DFT results

## ordered Sn$_{0.2}$Si$_{0.8}$ (R3m, no. 160), +1.5% (0001) biaxial strain, out-of-plane dimension fixed
WC results
remark: doubtful: the gap is so narrow that the bands may be crossed or inverted
calculated E$_{gap}$: 0.11 eV

## Ni$_{5}$Co$_{3}$Ru$_{2}$ (P$\bar{6}$m2, no. 187)
GGA-PBE results
electronic DOS in a window of about ±0.2 eV centered on the Fermi energy: 1.573 states/eV per atom
DOS spin polarization near E$_{F}$: -51.74 %
highest spin magnetic moment among all atomic sites: 1.509 μ_B

## TlAuNSb (R3m), at 3 GPa
GGA-PBEsol results
total DOS at the Fermi energy: 0.626 states/eV per atom
average v$_{F}$: 7.007 10⁵ m/s

## Mg4PbSi (R3m)
GGA-PBEsol results
volumetric mass density: 3.957 g/cm3
⟨d$_{NN}$⟩: 2.816 angstrom
unit cell dimension a: 4.648 angstrom
length of lattice vector c: 22.38 angstrom
mean distance between the Mg site and its first-shell neighbors: 3.041 angstrom

## SrSe (Fm$\bar{3}$m, no. 225), lattice fixed to that of SrS
r²SCAN results
remark: without LO-TO splitting
highest-frequency Γ mode without LO–TO splitting: 169 cm-1
experimental value: unstrained SrSe (Fm-3m): zone-centre TO phonon = 141 cm⁻¹

## TaPb$_{2}$LaO$_{6}$ (C2/m, no. 12), biaxially strained by -1.2% in the (001) plane
GGA-PBEsol results
effective mass of electrons: 0.36 m0

## PbCuPF (P4/mmm), on the lattice of SnCuPF
DFT-LDA results
electronic DOS in a window of about ±0.2 eV centered on the Fermi energy: 0.166 states/eV per atom
average v$_{F}$: 11.68 10⁵ m/s

## Bi2SSeTe, sheet
GGA-PBE results
remark: doubtful
EA: 5.08 eV

## Lu₄Sb₃P (Pm3̄m)
PBE+D4 results
average volume per atom: 25.9 Å^3/atom

## ZnTe (F-43m)
DFT-LDA results
average volume per atom: 27.0 Å^3/atom
experimental value: volume = 28.22 Å³/atom (diffraction)

## CuNi6Al (P4/mmm)
GGA-PBE results
volumetric mass density: 8.170 g/cm3
⟨d$_{NN}$⟩: 2.512 angstrom
unit cell dimension a: 5.028 angstrom
length of lattice vector c: 3.559 angstrom
⟨d$_{NN}$⟩ (Cu site, 12-fold coordination): 2.513 angstrom

## NiPtRu$_{2}$ (P3m1, no. 156), -1.5% (0001) biaxial strain, out-of-plane dimension fixed
r²SCAN results
⟨d$_{NN}$⟩: 2.550 angstrom
shortest Pt–X distance (X in the first shell): 2.619 angstrom
maximum distance from Pt to its first-shell neighbors: 2.758 angstrom